PBE gives fct FePt (under biaxial strain of -0.8% in the (001) plane) a net magnetic moment μ of 1.6 μB per atom. When unstrained FePt (P4/mmm) is measured, the net moment is 1.7 μB/atom. PBE0@PBE predicts that hexagonal GeSb4Te7 (remark: doubtful: the step to a band edge, which was taken from another method's bands, may not hold here) has a calculated band gap of 0.7 eV. Experiment gives GeSb4Te7 (amorphous) an optical gap of 0.5 eV (film, optical transmission). PBE+D3 predicts that AlAsPTl in P3m1 has an incompressibility of 58 GPa. r2SCAN predicts that the barium calcium tin oxide BaCaSn2O6 in P4/mmm (remark: doubtful) has a hole effective mass (harmonic mean over directions) of 1.242 mₑ. LDA predicts that the chromium tungsten molybdenum nitride Cr2WMoN4 in P3m1 has a mean atomic volume of 9 Å3/atom. PBE gives Al2SeS in Pmn21 (+1% uniaxial strain along [001], other dimensions held) a strain energy Es of 0.491 meV per atom and a tension-positive uniaxial stress of 0.681 GPa. GFN1-xTB (tight binding) predicts that Al6NP5 in P31m has a C44 of 31.02 GPa, a Poisson's ratio (Voigt–Reuss–Hill average) of 0.285, a Vickers hardness (empirical model) of 5.470 GPa, a longitudinal sound velocity vl (polycrystalline) of 7.230 km s⁻¹, a shear sound speed (polycrystalline) of 3.962 km s⁻¹ and a Debye temperature derived from elastic moduli of 485.9 K. r2SCAN predicts that BaAl2TiO6 in P4/mmm has a ΔHf of -2.9 eV per atom. PBEsol gives Zr2V3W4Mo in Cmm2 (+3% uniaxial strain along [010], other dimensions held) a calculated band gap of 0.0 eV. PBE gives CsSnBrI2 in P4/mmm (on the lattice of CsGeBrI2) a calculated band gap of 0.0 eV. When unstrained CsSnBrI2 (phase not stated) is measured, the optical gap is 1.37 eV (Tauc plot). GW (G0W0@PBE) gives the rubidium copper titanium nitride RbCuTiN2 in P-4m2 (uniaxially strained by +3% along [100]) a calculated minimum vertical band gap of 1.244 eV. r2SCAN gives the rubidium nickel fluoride RbNi2F6 in C2/c a calculated k-mesh bandgap (can be wider than the actual bandgap, values under 0.1 eV given as 0) of 0.00 eV.